First-principles data

crystal & space group & case & theory & remark & heat of formation [eV/atom] & expt. \\
\hline
Mn$_{2}$Fe$_{4}$SiGe & P4/mmm, No. 123 & 2 + 2 superlattice & DFT (PBEsol) & - & -0.22 & - \\
Pb$_{3}$Se$_{2}$I$_{2}$ & C2/m, No. 12 & - & PET-MAD-S 1.6 (machine-learned potential) & - & -0.79 & - \\
TaPtSe$_{4}$ & P$\bar{3}$m1, No. 164 & 1 + 1 superlattice & RPA@r²SCAN & - & -0.62 & - \\
TaZn$_{2}$Tl & P4/mmm, No. 123 & - & r2SCAN meta-GGA & - & 0.24 & - \\
fluorite-type SnO$_{2}$ & - & - & HSE06 hybrid DFT & - & -1.38 & SnO2 (P42/mnm): formation enthalpy -1.995 eV/atom (298 K) \\
Au$_{2}$AgIn & Pmmn, No. 59 & - & PET-OMAD-S (machine-learned potential) & - & -0.14 & - \\
Cu3Au-type MnNi$_{3}$ & - & - & RPA@PBEsol & doubtful: it includes the strain energy of another functional's geometry & -0.10 & - \\
Ag4PtAu & P-3m1 & 1 + 1 superlattice & DFT-LDA & - & -0.03 & - \\
Sn$_{3}$Ge$_{3}$S$_{2}$Se$_{2}$Te$_{2}$ & Pmn2$_{1}$, No. 31 & 2 + 2 superlattice & AM05 & doubtful: it includes the strain energy of another functional's geometry & -0.23 & - \\
Zr$_{2}$Nb$_{2}$AlGa & P4mm, No. 99 & 1 + 1 superlattice & SG4 & - & -0.39 & - \\
LaZnGa2Ge & I4mm & - & r2SCAN meta-GGA & - & -0.51 & - \\
Zr$_{2}$Co & I4/mmm, No. 139 & - & MACE-MPA-0 (machine-learned potential) & - & -0.18 & Zr2Co (I4/mcm): formation enthalpy -79.3 kJ/mol (by direct synthesis calorimetry) \\
BaCa$_{2}$SnO & P4/mmm, No. 123 & - & r2SCAN meta-GGA & - & -1.64 & - \\
Mg2Pt2AlGa & P-3m1 & 2 + 2 superlattice & r2SCAN meta-GGA & - & -0.80 & - \\
CaCo$_{2}$SiGe & I4mm, No. 107 & - & DFT (PBEsol) & - & -0.60 & - \\
Ca$_{6}$SnGeO$_{2}$ & Pmma, No. 51 & 2 + 2 superlattice & r²SCAN+rVV10 & doubtful: it includes the strain energy of another functional's geometry & -1.80 & - \\
Mo$_{3}$WTe$_{2}$S$_{2}$Se$_{4}$ & Pm, No. 6 & 2 + 2 superlattice & r²SCAN+D3(BJ) & - & -0.64 & - \\
TaCoMo & Imma & 1 + 1 superlattice & r2SCAN meta-GGA & - & 0.04 & - \\
Ba2FeRuO6 & Fm-3m & - & DFT-LDA & doubtful: it includes the strain energy of another functional's geometry & -2.35 & - \\
Sc2Mn2CoAl & C2/m & - & DFT (PBEsol) & - & -0.29 & - \\
Hf4AgHgN2 & P-3m1 & 2 + 2 superlattice & DFT (PBEsol) & - & -1.02 & - \\
Ba2La2Cu2Se3S3 & P-1 & 2 + 2 superlattice & r2SCAN meta-GGA & - & -1.91 & - \\
AgAuZnGeTe$_{4}$ & P2, No. 3 & 2 + 2 superlattice & WC & doubtful: it includes the strain energy of another functional's geometry & 0.00 & - \\
ScCoB$_{2}$ & Amm2, No. 38 & - & DFT (PBEsol) & - & -0.32 & - \\